* Li<sub>4</sub>AgCl<sub>5</sub>(100) slab (I4/mmm), 3.7 Å film: DFT (PBEsol) IP 5.9 eV
* HfSiO<sub>4</sub>(100) slab (P-42<sub>1</sub>m), 6.7 Å film: r2SCAN meta-GGA IP 8.2 eV
* CdCl2 (R-3m), sheet, 2 layers: HSE06@PBE theoretical E<sub>gap</sub> 5.0 eV; vs lab value: bulk CdCl2 (R-3m): band gap 6.4 eV (single crystal, near-normal-incidence reflectance)
* WMoTe<sub>4</sub> (P2<sub>1</sub>/m), tellurium-site phosphorus (site 4 of 4), 12.5% P: DFT-LDA density of states within about 0.4 eV of the Fermi energy 0.393 states/eV per atom
* InSb<sub>3</sub>Te<sub>6</sub> (Cm), sheet, 1 layer: PBE+D3(BJ) theoretical E<sub>gap</sub> 0.3 eV
* TiSi (Cmmm), titanium-site scandium, 1 in 16: DFT (PBE) density of states within about 0.4 eV of the Fermi energy 0.630 states/eV per atom
* β-GaAlO<sub>3</sub>, neutral missing aluminum atom, 30-atom cell: DFT-LDA mean outward displacement of first-shell atoms from the defect site 0.190 Å, largest displacement of a host atom 0.346 Å
* Y<sub>10</sub>Ge<sub>3</sub>Si<sub>3</sub> (P-62m), neutral missing yttrium atom (next to 3 Ge), 32-atom cell, from the pure elements: DFT (PBE) ΔE<sub>f</sub> 3.0 eV
* WGeSi(010) slab (Fmm2), 7.0 Å film: DFT (PBE) E<sub>surf</sub> 1.9 J m-2
* SiGe<sub>11</sub> (P3m1), silicon-site indium, 1 in 4: DFT (PBE) substitution energy 0.6 eV
* chalcopyrite AgInSe2 (I-42d): DFT (PBEsol) theoretical E<sub>gap</sub> 0.0 eV; vs lab value: band gap 1.18 eV
* Li<sub>2</sub>GaPTe (P4/mmm), phosphorus-site tin, 1 in 5: DFT (PBE) (remark: doubtful) density of states within about 0.4 eV of the Fermi energy 0.281 states/eV per atom
* SnSiO<sub>4</sub> (C2): HSE06@PBE theoretical E<sub>gap</sub> 4.3 eV
* SnGeO<sub>4</sub> (Cmmm), neutral fluorine interstitial, 24-atom cell: HSE06@PBE theoretical widest band gap in the vicinity of the Fermi level 3.043 eV, theoretical HOMO-LUMO energy gap ΔE<sub>HL</sub> 3.043 eV, total magnetic moment per cell 1 Bohr magnetons, highest spin magnetic moment among all atomic sites 0.425 Bohr magnetons
* MnCdV2O7 (C2): DFT (PBE) average bond length from Mn to its 6 closest atoms 2.141 Å, average bond length from Cd to its 6 closest atoms 2.388 Å
* Pb3S2Se (I4/mmm), I substituting for Se, 1 in 5: DFT-LDA (remark: doubtful: it includes the strain energy of another functional's geometry) substitution energy 0.4 eV
* Sn<sub>2</sub>Si<sub>3</sub>C<sub>4</sub>Ge (P1): DFT (PBE) volume per atom 14 Å3/atom
* sodium bismuth fluoride (R-3m), (11-20) surface, 6.2 Å thick film: SevenNet-0 (machine-learned potential) E<sub>surf</sub> 0.3 J m-2
* Mg3ZnSe4 (Pm-3m): SCAN (remark: doubtful) density of states within about 0.4 eV of the Fermi energy 0.038 states/eV per atom
* YNbO<sub>4</sub>(001) slab (P2/c), 7.9 Å film: PBE0@PBE theoretical E<sub>g</sub>^dir 6.442 eV; vs lab value: bulk YNbO4 (C2/c): band gap 4.1 eV (powder, absorption edge and luminescence excitation)
* NaLi<sub>2</sub>PS<sub>4</sub> (I-4), sulfur-site arsenic, 1 in 16: DFT-LDA total magnetic moment per cell 1 Bohr magnetons, highest spin magnetic moment among all atomic sites 0.322 Bohr magnetons
* AlBPN (I2<sub>1</sub>2<sub>1</sub>2<sub>1</sub>): DFT (PBEsol) relative permittivity ε<sub>r</sub> (electronic contribution, averaged over directions) 11.21, isotropically averaged refractive index n(λ → ∞) 3.348
* Hf2Mo2Se5Te3 (P3m1): rev-vdW-DF2 cell length a 3.523 Å, lattice parameter c 27.00 Å
* W<sub>2</sub>Mo<sub>2</sub>Ge<sub>3</sub>Si<sub>5</sub> (Pm), neutral silicon-on-tungsten antisite defect (next to 4 Ge and 6 Si), 24-atom cell: DFT (PBEsol) mean outward displacement of first-shell atoms from the defect site 0.030 Å, largest displacement of a host atom 0.219 Å